Calculated properties

Task: estimate the PET-MAD-S 1.6 (machine-learned potential) result for Cl10 Cs1 P2 Rb3 (space group Pmm2, orthorhombic).
Answer: G_H 7.33 GPa, modulus of elasticity (Hill average) 18.57 GPa, ν (Hill average) 0.266, longitudinal sound speed in the polycrystalline material 2.922 km s⁻¹, speed of sound (shear waves, polycrystal) 1.650 km s⁻¹ and Debye temperature derived from elastic moduli 173.9 K

Q: What does r²SCAN give for BaZrO3 (barium zirconate) (space group I4/mcm, tetragonal) (remark: doubtful: two programs disagree under PBEsol)?
A: The G_H is 95.62 GPa, the modulus of elasticity (Hill average) is 238.9 GPa, the C44 is 84.59 GPa, the ν (Hill average) is 0.249, the longitudinal sound speed in the polycrystalline material is 6.810 km s⁻¹ and the speed of sound (shear waves, polycrystal) is 3.936 km s⁻¹.
Experiment gives BaZrO3 (Pm-3m) a shear modulus of 97.2 GPa (polycrystal, 96% dense, 298 K), a Young's modulus of 243 GPa and a Poisson's ratio of 0.31.

Q: What does PET-OMat-S (machine-learned potential) give for Al6 Ca1 Pd2 Sr1 (space group Amm2, orthorhombic)?
A: The G_H is 28.24 GPa, the modulus of elasticity (Hill average) is 74.66 GPa, the ν (Hill average) is 0.322, the longitudinal sound speed in the polycrystalline material is 5.149 km s⁻¹, the speed of sound (shear waves, polycrystal) is 2.639 km s⁻¹ and the Debye temperature derived from elastic moduli is 321.2 K.

Task: estimate the SevenNet-0 (machine-learned potential) result for Ag1 Cd1 Cs1 Te2 (space group I-4m2, tetragonal).
Answer: G_H 5.54 GPa, modulus of elasticity (Hill average) 14.86 GPa, C11 29.33 GPa, C12 7.91 GPa, C13 11.28 GPa and C33 21.84 GPa